Computed values

| formula | space group | system | experimental value | theory | remark | result |
|---|---|---|---|---|---|---|
| Ti3Al | P63/mmc | Ir dopant on an Al site, 1 out of 6 | - | PET-OMAD-S (machine-learned potential) | - | substitutional energy -0.13 eV |
| CaTaIr | P4/nmm | (1 0 1) surface, slab thickness = 15.0 Å | - | DFT-PBEsol | - | E_vac − EF 3.86 eV |
| Ag3Br2Cl3 | Cm | - | - | DFT-r2SCAN | - | average DOS within approximately ±0.4 eV of the Fermi level 0.396 states/eV per atom; mixing energy relative to Ag3Cl5 and Ag3Br5 in the C2/m structure 0.030 meV/atom |
| Ta4B7P | Cmmm | close pair | - | DFT-r2SCAN | doubtful | pairwise interaction energy ΔE_int (positive = repulsive) -0.340 eV |
| Y2Ni2Cu3 | C2/m | (1 0 0) surface, slab thickness = 8.8 Å | - | HISS | - | average DOS within approximately ±0.2 eV of the Fermi level 0.374 states/eV per atom |
| Hf2IrSi2 | P4/mbm | (100) surface, 9.3 Å film | - | rev-vdW-DF2 | doubtful | average DOS within approximately ±0.2 eV of the Fermi level 0.368 states/eV per atom |
| chalcopyrite ZnSnN2 | - | (1 1 0) surface, slab thickness = 10.0 Å | - | r²SCAN+SOC | - | calculated VBM–CBM gap 0.61 eV |
| Mo4Cr3 | P6/mmm | - | - | DFT-PBEsol | - | average DOS within approximately ±0.4 eV of the Fermi level 0.976 states/eV per atom |
| Au5Ag | P4/mmm | Mg substituting for Ag, 1 in 4 | - | optPBE-vdW | - | average DOS within approximately ±0.4 eV of the Fermi level 0.299 states/eV per atom |
| Rh2Pt | I4/mmm | (101) surface, 10.5 Å film | - | HSE12 | - | average DOS within approximately ±0.2 eV of the Fermi level 0.771 states/eV per atom |
| Ba2Rh | P-3m1 | (10-10) surface, 15.4 Å film | - | DFT-r2SCAN | - | surface energy per unit area 0.42 J/m^2 |
| VCrPd14 | P4/mmm | neutral Pd-site vacancy (site 5 of 5), 32-atom supercell | - | HSE12s | doubtful | net spin magnetisation per cell 6.571 μ_B |
| KNa2NiO2 | I4/mmm | neutral Na-site vacancy, 30-atom supercell | - | DFT-r2SCAN | - | net spin magnetisation per cell 6 μ_B; largest local spin magnetic moment μ_spin 1.008 μ_B |
| Ba3SrPt3 | R-3 | - | - | SG4 | - | average DOS within approximately ±0.4 eV of the Fermi level 0.491 states/eV per atom |
| ScRuPb2O6 | P21/c | neutral Sc on the Pb site, 40-atom supercell | - | DFT (LDA) | not the ground state | average DOS within approximately ±0.4 eV of the Fermi level 0.414 states/eV per atom; degree of spin polarisation around EF -9.31 %; net spin magnetisation per cell 8.434 μ_B; largest local spin magnetic moment μ_spin 1.316 μ_B |
| Cd3HgSSe3 | Amm2 | - | - | DFT-HSE06 | - | hole conductivity effective mass (directional harmonic mean) 0.229 m0; mixing energy relative to Cd4SSe3 and Hg4SSe3 in the Amm2 structure 4.734 meV/atom |
| SrPO3F | P21/c | (0 0 1) surface, slab thickness = 6.9 Å | - | DFT-HSE06 | - | surface energy per unit area 0.26 J/m^2 |
| SnWO5 | C2 | Bi dopant on a Sn site, 1 out of 4 | - | DFT-PBEsol | doubtful | substitutional energy 2.53 eV |
| Zn6SeTe5 | Pm | neutral Zn-site vacancy (site 2 of 6), 24-atom supercell | - | DFT-HSE06 | - | calculated largest eigenvalue gap in the neighborhood of the Fermi level 1.882 eV; calculated energy gap between occupied and unoccupied states 0.000 eV |
| Ag6Cu | I4/mmm | Cd dopant on an Ag site (site 1 of 3), 1 out of 30 | - | SOGGA11 | - | average DOS within approximately ±0.4 eV of the Fermi level 0.292 states/eV per atom |
| Cd4Hg3Se3Te4 | Cm | neutral Se-site vacancy (site 2 of 3), pure-element reservoirs, 42-atom supercell | - | MACE-MPA-0 (machine-learned potential) | - | defect formation enthalpy ΔHf 1.75 eV |
| LaPdIn2 | Cmcm | - | - | DFT-PBEsol | - | average DOS within approximately ±0.2 eV of the Fermi level 0.708 states/eV per atom |
| ordered Mg0.5Zn0.5O | Pmma | (1 0 0) surface, slab thickness = 10.6 Å | Mg0.5Zn0.5O (alloy, P63mc): band gap = 4.5 eV (film) | vdW-DF2 | - | calculated minimum vertical band gap 2.402 eV |
| NpS2 | P4/nmm | - | - | DFT-r2SCAN | - | volume 20.8 Å3/atom |
| Fe8Co5Ni3 | P4mm | - | - | DFT-r2SCAN | - | average DOS within approximately ±0.4 eV of the Fermi level 0.746 states/eV per atom; degree of spin polarisation around EF -63.62 %; largest local spin magnetic moment μ_spin 3.131 μ_B |
| CdZn2HgSe4 | I-4 | - | - | DFT-PBEsol | - | hole conductivity effective mass (directional harmonic mean) 0.103 m0; Voigt–Reuss–Hill shear modulus 20.87 GPa; Young's modulus E in the Hill approximation 55.94 GPa; highest phonon frequency at q = 0 for the cell used in the calculation 219.3 1/cm; mixing energy relative to CdHg3Se4 and CdZn3Se4 in the I-42m structure 0.730 meV/atom; Hill-averaged Poisson ratio 0.340 |
| HfSb3 | Cmcm | - | - | DFT-PBEsol | - | ΔEf -0.34 eV atom⁻¹ |
| Cu2MoTe4 | I-4 | neutral Te-site vacancy, pure-element reservoirs, 35-atom supercell | - | mBEEF | doubtful: it includes the strain energy of another functional's geometry | defect formation enthalpy ΔHf 2.36 eV |
| Zn5HgS6 | P1 | - | - | r²SCAN+D3(BJ) | - | polycrystalline shear wave velocity 2.623 km s⁻¹; Debye temperature from elastic constants 331.1 K |
| BaGa4O7 | P63/m | - | - | HISS | - | B0 163 GPa |
| Pt5Ag6 | C2/m | (0 0 1) surface, slab thickness = 13.3 Å | - | DFT-r2SCAN | - | surface energy per unit area 1.32 J/m^2 |
| Sc8Au6InSn | C2/m | - | - | DFT-r2SCAN | - | average DOS within approximately ±0.4 eV of the Fermi level 0.701 states/eV per atom; mixing energy relative to Sc4Au3In and Sc4Au3Sn in the R-3m structure -0.571 meV/atom |